First-principles data

fluorite-type Al2Pt by DFT (PBE) → wavenumber of the lowest-lying optical phonon at the Brillouin zone centre (negative if imaginary) 229.2 cm⁻¹
zinc-blende InP (F-43m) by PW91 → G_Hill 31.84 GPa, E_Hill 81.36 GPa, single-crystal elastic constant C11 88.69 GPa, single-crystal elastic constant C12 47.10 GPa, single-crystal elastic constant C44 42.36 GPa; vs observed: shear modulus 33 GPa, Young's modulus 92 GPa (zincblende, single crystal, 300 K, any direction within (111) plane, derived from measured elastic constants, ultrasound velocity), C11 102.2 GPa (zinc-blende, single crystal, 298 K, average of three measurements, ultrasound velocity), C12 56.1 GPa, C44 46 GPa (cubic ZnS structure)
hexagonal CCa3P2Ti (P-6m2, #187) by DFT (PBE) → net magnetic moment μ 0.00 μB/atom
orthorhombic AlGa3In2Sb6 (Pmm2, #25), +2.4% biaxial strain in (100), no Poisson relaxation by PET-MAD-S 1.6 (machine-learned potential) → strain energy 11.87 meV/atom, average in-plane normal stress (+ tensile, − compressive) 2.430 GPa
monoclinic O3SeSr (P2_1/m, #11) by PET-MAD-S 1.6 (machine-learned potential) → K0 58 GPa
tetragonal Co5Fe4NdSi4 (I4/mcm, #140) by DFT (PBE) → volume per atom 12.4 Å³/atom
rhombohedral InN4Sc2Y (R3m, #160), (0001) biaxial strain, ε = +1.5% by DFT (PBE) → lattice parameter a 3.366 Å, lattice parameter c 31.76 Å, ρ 5.589 g/cm³, avg. NN distance rNN 2.329 Å, shortest N nearest-neighbour distance 2.281 Å, maximum distance from N to its first-shell neighbors 2.400 Å
t-HfO2 by WC → calculated min. direct gap 4.632 eV; vs observed: HfO2 (phase not stated): smallest direct gap 5.9 eV